## Nb6AlIn (space group Pm-3), neutral Nb-on-In antisite, 32-atom cell
PBE results
mean density of states in a window of roughly ±0.4 eV centred on EF: 1.203 states/eV per atom

## orthorhombic ordered Hf0.5Zr0.5NbW (space group #51)
PBE results
remark: doubtful
mean density of states in a window of roughly ±0.4 eV centred on EF: 0.863 states/eV per atom

## trigonal TiCoNiSi6 (space group #156), neutral hydrogen in an interstitial position (H_i), 36-atom cell
PBE results
mean density of states in a window of roughly ±0.4 eV centred on EF: 0.300 states/eV per atom

## Ti2CdPb (space group I4/mmm), neutral Ti-on-Cd antisite, 32-atom cell
r2SCAN results
mean density of states in a window of roughly ±0.4 eV centred on EF: 0.898 states/eV per atom

## LaAg2In (space group Fm-3m)
PBE results
mean density of states in a window of roughly ±0.4 eV centred on EF: 0.468 states/eV per atom

## monoclinic Hf5Zr2NbN8 (space group #6)
PBEsol results
mean density of states in a window of roughly ±0.4 eV centred on EF: 0.304 states/eV per atom

## Nb2CN (space group Pm)
PBEsol results
mean density of states in a window of roughly ±0.4 eV centred on EF: 0.384 states/eV per atom

## BC8 elemental tin
r2SCAN results
mean density of states in a window of roughly ±0.4 eV centred on EF: 0.240 states/eV per atom

## orthorhombic Mn3Cu3Sn2 (space group #38)
PBE results
mean density of states in a window of roughly ±0.4 eV centred on EF: 0.717 states/eV per atom
degree of spin polarisation around EF: -15.61 %
largest single-site spin moment (m_max): 2.706 Bohr magnetons

## TiCrC2 (space group R-3m)
revTPSS results
remark: doubtful: the average over energy may be far from the value at the Fermi level itself, and can even change the other way
mean density of states in a window of roughly ±0.4 eV centred on EF: 0.556 states/eV per atom

## rhombohedral Ge3C (space group #160), neutral germanium-on-carbon antisite (Ge_C), 28-atom cell
PBEsol results
mean density of states in a window of roughly ±0.4 eV centred on EF: 0.154 states/eV per atom

## monoclinic BaBiO3 (space group C2/m)
r2SCAN results
mean density of states in a window of roughly ±0.4 eV centred on EF: 0.036 states/eV per atom

## cubic perovskite SrTaO3 (space group Pm-3m)
PBE results
mean density of states in a window of roughly ±0.4 eV centred on EF: 0.235 states/eV per atom

## L12 Pt3Al
PBE results
mean density of states in a window of roughly ±0.4 eV centred on EF: 0.610 states/eV per atom

## orthorhombic ordered Sn0.5Ge0.25Si0.25 (space group #25), arsenic-for-tin substitution (As_Sn) (next to 2 Ge and 2 Sn), under +0.5% of biaxial strain in the (001) plane ({001} on the underlying tetragonal axes), 25% As
LDA results
mean density of states in a window of roughly ±0.4 eV centred on EF: 0.330 states/eV per atom

## trigonal CaAl2Si2 (space group #164), indium-for-silicon substitution (In_Si), 1 in 12
PBEsol results
mean density of states in a window of roughly ±0.4 eV centred on EF: 0.209 states/eV per atom

## tetragonal LaYSi (space group #139), neutral interstitial silicon (Si_i), 30-atom cell
PBE results
mean density of states in a window of roughly ±0.4 eV centred on EF: 0.930 states/eV per atom

## rhombohedral ordered Ge0.875Si0.125 (space group #146)
r2SCAN results
mean density of states in a window of roughly ±0.4 eV centred on EF: 0.138 states/eV per atom

## L10 NiFe (space group #123)
vdW-DF-cx results
mean density of states in a window of roughly ±0.4 eV centred on EF: 0.824 states/eV per atom
degree of spin polarisation around EF: -26.85 %
largest single-site spin moment (m_max): 2.518 Bohr magnetons
experiment: NiFe (alloy, Fm-3m): ordered moment = 2.6 μB (for Fe, neutron diffuse scattering)

## trigonal ordered Hf0.8Ti0.2S0.4Se1.6 (space group #156), neutral sulfur-on-hafnium antisite (S_Hf) (site 1 of 4), 45-atom cell
PBE+D3(BJ) results
remark: doubtful
mean density of states in a window of roughly ±0.4 eV centred on EF: 0.141 states/eV per atom

## hexagonal Zr3O (space group #182), neutral zirconium-site vacancy (V_Zr), 24-atom cell
PBEsol results
mean density of states in a window of roughly ±0.4 eV centred on EF: 0.767 states/eV per atom

## C16 Al2Cu, silver-for-copper substitution (Ag_Cu), 1 in 8
PBEsol results
mean density of states in a window of roughly ±0.4 eV centred on EF: 0.348 states/eV per atom

## D019 WCo3, neutral tungsten-site vacancy (V_W), 24-atom cell
PBEsol results
mean density of states in a window of roughly ±0.4 eV centred on EF: 1.051 states/eV per atom
degree of spin polarisation around EF: -29.76 %
total spin moment ms of the cell: 10.74 Bohr magnetons
largest single-site spin moment (m_max): 0.967 Bohr magnetons

## tetragonal platinum dialuminide (PtAl2) (space group #139), palladium-for-platinum substitution (Pd_Pt), under +1% of biaxial strain in the (001) plane, 1 in 8
PBEsol results
mean density of states in a window of roughly ±0.4 eV centred on EF: 0.402 states/eV per atom

## hexagonal TaMo2C3 (space group #187), sulfur-for-carbon substitution (S_C) (site 4 of 4), 16.7% S
r2SCAN results
mean density of states in a window of roughly ±0.4 eV centred on EF: 0.186 states/eV per atom

## jacutingaite (Pt2HgSe3), gold-for-platinum substitution (Au_Pt) (6-fold site), 8.33% Au
PBE results
mean density of states in a window of roughly ±0.4 eV centred on EF: 0.184 states/eV per atom

## monoclinic PtIr2PdGe2Si2 (space group #6)
WC results
mean density of states in a window of roughly ±0.4 eV centred on EF: 0.182 states/eV per atom

## monoclinic MoRuCoPtSi8 (space group #10)
PBE results
mean density of states in a window of roughly ±0.4 eV centred on EF: 0.426 states/eV per atom

## HfTaPtSe6, sheet
PBE results
remark: doubtful
mean density of states in a window of roughly ±0.4 eV centred on EF: 0.378 states/eV per atom

## tetragonal TiNbO4 (space group #113)
rSCAN results
mean density of states in a window of roughly ±0.4 eV centred on EF: 0.515 states/eV per atom

## Ga4Al2N3As3 (space group P3m1), In substituting for Ga (site 3 of 4), 1 in 12
PBEsol results
mean density of states in a window of roughly ±0.4 eV centred on EF: 0.101 states/eV per atom

## hexagonal TiCoSi (space group #189), ruthenium-for-cobalt substitution (Ru_Co), 16.7% Ru
revPBE results
mean density of states in a window of roughly ±0.4 eV centred on EF: 0.674 states/eV per atom
largest single-site spin moment (m_max): 0.014 Bohr magnetons